First-principles data

DFT (LDA) run on B6C [R-3m] (remark: doubtful: it includes the strain energy of another functional's geometry) finished: E_form = 0.0 eV per atom
DFT-HSE06 run on silver gallium aluminum oxide Ag2GaAlO4 [I-4] finished: calculated Eg = 2.0 eV
DFT (LDA) run on intermetallic ScNiSn [F-43m] finished: E_form = -0.7 eV per atom
DFT-HSE06 run on nickel platinum silicide Ni3PtSi8 [Pm-3m] finished: calculated Eg = 0.0 eV
DFT-PBEsol run on magnesium zinc selenide MgZn2Se3 [I-4m2], (001) biaxial strain, ε = -2% finished: lowest q = 0 optical phonon frequency ν_opt (minus sign if imaginary) = 45.45 cm⁻¹, lattice thermal conductivity at 300 K, averaged over x, y and z = 11.49 W m-1 K-1, lattice thermal conductivity perpendicular to the c axis at 300 K = 12.89 W m-1 K-1, orientation-averaged phonon thermal conductivity at 300 K for isotopically pure material = 11.96 W m-1 K-1 [measured: unstrained MgZn2Se3 (alloy, P63mc): thermal conductivity 2.287 W/(m K) (295 K, photopyroelectric calorimetry)]
DFT-PBEsol run on calcium tantalum niobium oxide Ca2TaNbO7 [Cm] finished: static k value = 10
PET-OMAD-S (machine-learned potential) run on intermetallic ScCu4In [F-43m] finished: longitudinal wave velocity of the polycrystalline aggregate = 4.973 km/s, vt (polycrystal) = 2.728 km/s, elastic Debye temperature θD = 374.4 K
DFT-PBEsol run on Rb2TeO2F4 [I4/m] finished: shear modulus (VRH average) = 6.10 GPa, Hill-averaged Young's modulus = 15.75 GPa, elastic stiffness coefficient c11 = 19.60 GPa, elastic stiffness coefficient c12 = 8.46 GPa, elastic stiffness coefficient c13 = 8.41 GPa
PET-OMat-S (machine-learned potential) run on FeN2 [Pnnm] finished: volume = 8 Å³ per atom
DFT-PBEsol run on Cu3PSe4 [P-43m] finished: E_form = -0.1 eV per atom
PET-OMAD-S (machine-learned potential) run on rock-salt hafnium(III) nitride [Fm-3m], shear strain of +5.4% between the [110] and [001] directions (remark: without LO-TO splitting) finished: highest-frequency Γ mode without LO–TO splitting = 514 cm⁻¹
CHGNet 0.3.0 (machine-learned potential) run on mercury cadmium telluride HgCd3Te4 [Amm2], keeping the HgZn3Te4 lattice (remark: without LO-TO splitting) finished: highest-frequency Γ mode without LO–TO splitting = 162 cm⁻¹
PET-OMat-S (machine-learned potential) run on Sr2GaAuN [P4/mmm] finished: E_form = -0.5 eV per atom
SevenNet-0+D3(BJ) (machine-learned potential) run on LiAg3TiS4 [P-43m] finished: volume = 22 Å³ per atom
DFT-PBEsol run on K2NiF4-type rubidium tetrafluorozincate finished: volume = 17 Å³ per atom
DFT-HSE06 run on Tl2Au2Se3S [Amm2], +1.2% uniaxial strain along [010] finished: strain energy = 0.308 meV per atom, uniaxial stress σ (positive in tension) = 0.298 GPa
DFT-PBEsol run on yttrium lutetium oxide Y3LuO8 [Cm] finished: average high-frequency dielectric constant = 4.259, static refractive index n(0) averaged over directions = 2.064
rVV10 run on niobium cadmium bromide NbCdBr4 [C2/m], keeping the NbCdI4 lattice (remark: without LO-TO splitting) finished: highest-frequency Γ mode without LO–TO splitting = 228 cm⁻¹
HSE12s run on intermetallic SrCaRh4Sn4 [Cmmm], +3% [001] uniaxial strain finished: calculated Eg = 0.0 eV
DFT-PBEsol run on zinc-blende beryllium monosulfide [F-43m], (110) biaxial strain, ε = -1.5% finished: volume = 14 Å³ per atom
DFT-r2SCAN run on FrCsAt2 [P4/mmm], (001) biaxial strain, ε = +0.8% finished: volume = 55 Å³ per atom
DFT-r2SCAN run on strontium beryllium nitride Sr2BeN2 [I4/mmm] finished: static k value = 16
DFT (LDA) run on CuIn3Sb2S2 [P-4m2] finished: elastic stiffness coefficient c33 = 62.35 GPa, elastic stiffness coefficient c44 = 24.27 GPa, polycrystalline Poisson's ratio ν (Hill average) = 0.351, longitudinal wave velocity of the polycrystalline aggregate = 3.884 km/s, vt (polycrystal) = 1.862 km/s, elastic Debye temperature θD = 208.7 K
WC run on NiSn [P63/mmc], on the lattice of IrSn finished: net magnetization = 0.0 μ_B/atom
DFT-PBEsol run on rubidium sodium gold phosphide RbNaAu4P2 [I-4] finished: hole effective mass (harmonic mean over directions) = 0.167 mₑ
DFT-r2SCAN run on Ag3AsO4 (trisilver arsenate) [P-43n] (remark: doubtful: the gap is so narrow that the bands may be crossed or inverted) finished: calculated Eg = 0.1 eV [measured: band gap 1.55 eV (powder, diffuse reflectance)]
DFT-HSE06 run on intermetallic Ni2AuPb [P4/mmm] finished: calculated Eg = 0.0 eV
MS-PBEl run on rubidium chromium sulfide RbCrS2 [R3m], (10-10) biaxial strain, ε = +2% finished: maximum site-projected spin moment = 3.068 μ_B, strain energy = 5.971 meV per atom, mean in-plane stress σ∥ (positive = tensile) = 2.187 GPa
PET-OMat-S (machine-learned potential) run on SiC (carborundum) [Amm2] finished: lowest q = 0 optical phonon frequency ν_opt (minus sign if imaginary) = 70.24 cm⁻¹
DFT-r2SCAN run on intermetallic Sc2RuAl [Fm-3m] finished: E_form = -0.6 eV per atom
revTPSS run on Y2Ni2GeSi [P-6m2] finished: electronic density of states near the Fermi level (within about 0.2 eV) = 0.846 states/eV per atom
DFT-PBEsol run on cesium potassium cadmium phosphide CsKCd2P2 [C2/m] finished: volume = 29 Å³ per atom